HSE06 hybrid DFT gives an Ag2 Hg1 S3 Sn1 Te1(010) slab (Cm) (thickness t = 8.2 Å) a theoretical electronic band gap of 2.1 eV.

DFT (PBEsol) gives a Br2 Li4 O1(100) slab (I4/mmm) (thickness t = 5.8 Å) a theoretical electronic band gap of 3.7 eV.

HSE06 hybrid DFT predicts that Mg1 Pd1 Y1 (Pnma) has a theoretical electronic band gap of 0.0 eV.

HSE06 hybrid DFT predicts that a Bi1 Br6 Cs1 Li2(11-20) slab (R-3) (thickness t = 6.9 Å) has a theoretical electronic band gap of 4.0 eV.

HSE06 hybrid DFT gives Co1 Ru5 (R32) a theoretical electronic band gap of 0.0 eV.

DFT (PBEsol) gives Ag1 Au1 Cu3 In4 Pd3 (P3m1) a theoretical electronic band gap of 0.0 eV.

HSE06 hybrid DFT gives a thin (100)-oriented layer of Hf5 In2 (approximately 13 Å thick, {211} in cubic notation, with zirconium replacing the outermost hafnium) a theoretical electronic band gap of 0.0 eV.

r2SCAN meta-GGA gives an ordered ZnS₀.₂₅Te₀.₇₅(100) slab (I-42m) (thickness t = 14.7 Å) a theoretical electronic band gap of 1.3 eV.

HSE06 hybrid DFT predicts that a thin (11-20)-oriented layer of Cd1 In1 P1 Se1 (with a thickness of about 8 Å, orientation given in the ordered crystal's own axes) has a theoretical electronic band gap of 2.1 eV.

vdW-DF3-opt1 predicts that an Au3 Rh2 Zn4(10-10) slab (P-3m1) (thickness t = 7.4 Å) has a theoretical electronic band gap of 0.0 eV.

HSE06 hybrid DFT gives a Nb1 Ru2 Ta2 W1(100) slab (Cmmm) (thickness t = 8.9 Å) a theoretical electronic band gap of 0.0 eV.

HSE06 hybrid DFT gives ordered Mg₀.₅Zn₀.₅Te (I-42d) a theoretical electronic band gap of 2.7 eV.

HSE06 hybrid DFT gives the (100) surface of AgCd2AlSe4 (I-42m) (9.0 Å film) a theoretical electronic band gap of 1.9 eV.

vdW-DF-cx predicts that the (001) surface of IrBiO4 (P21/c) (7.3 Å film) has a theoretical electronic band gap of 0.0 eV.

r2SCAN+D3(BJ)-ATM+SOC predicts that a Hf2 Mo1 N2 Ti1(010) slab (Amm2) (thickness t = 11.2 Å) has a theoretical electronic band gap of 0.0 eV.

r2SCAN+rVV10 predicts that an Al1 Co3 Si5(110) slab (C2/c) (thickness t = 9.7 Å) has a theoretical electronic band gap of 0.0 eV.

DFT (PBEsol) gives SrCa2Mg2Ga2 (R-3m) a theoretical electronic band gap of 0.0 eV.

HSE06 hybrid DFT predicts that the (010) surface of MgCdSSe (Pm) (14.6 Å film) has a theoretical electronic band gap of 2.9 eV.

r2SCAN meta-GGA gives an Al1 Cu1 Pd1 Zn1(110) slab (P4mm) (thickness t = 8.6 Å) a theoretical electronic band gap of 0.0 eV.

HSE12s gives N3 Nb1 Ti1 Zr1 (C2/c) a theoretical electronic band gap of 0.0 eV.

HSE12 gives a K1 P2 Rb1 Zn2(11-20) slab (P-3m1) (thickness t = 8.1 Å) a theoretical electronic band gap of 2.3 eV.

HSE12s predicts that a hexagonal diamond silicon(10-11) slab (4.4 Å thick hydrogen-passivated film) has a theoretical electronic band gap of 2.5 eV. When bulk Si (4-layer polytype, P63/mmc) is measured, the band gap is 1.2 eV (optical transmission).

HSE06 hybrid DFT predicts that an Al2 Ga1 In1 N4(010) slab (C2/m) (thickness t = 6.0 Å) has a theoretical electronic band gap of 0.6 eV.

HSE06+D3(BJ) gives SbSe2 (P-3m1) a theoretical electronic band gap of 0.0 eV.

HSE06 hybrid DFT predicts that a B4 Fe3(010) slab (Immm) (thickness t = 7.4 Å) has a theoretical electronic band gap of 0.0 eV.

HSE06 hybrid DFT predicts that an Au3 Bi2 Sn2(110) slab (C2/m) (thickness t = 12.1 Å) has a theoretical electronic band gap of 0.0 eV.

HSE06 hybrid DFT predicts that an Ag1 F4 La1(101) slab (P4/mmm) (thickness t = 6.6 Å) has a theoretical electronic band gap of 4.9 eV.

HSEsol predicts that a half-Heusler ThRhSb(110) slab (thickness t = 7.0 Å) has a theoretical electronic band gap of 0.3 eV.

HSE03+SOC gives an atomically thin sheet of tantalum ditelluride (R3m) (number of layers: 3) a theoretical electronic band gap of 0.0 eV. In experiments on bulk TaTe2 (C2/m), the band gap is 0 eV (metallic, no gap).

r2SCAN meta-GGA predicts that a zirconium germanate(010) slab (P2₁/c) (thickness t = 7.0 Å) has a theoretical electronic band gap of 3.4 eV.

DFT (PBEsol) predicts that a Cr1 Ru2(10-10) slab (P6₃/mmc) (thickness t = 3.6 Å) has a theoretical electronic band gap of 0.0 eV.

HSE06 hybrid DFT predicts that germanium diphosphide (Pa-3) has a theoretical electronic band gap of 0.0 eV.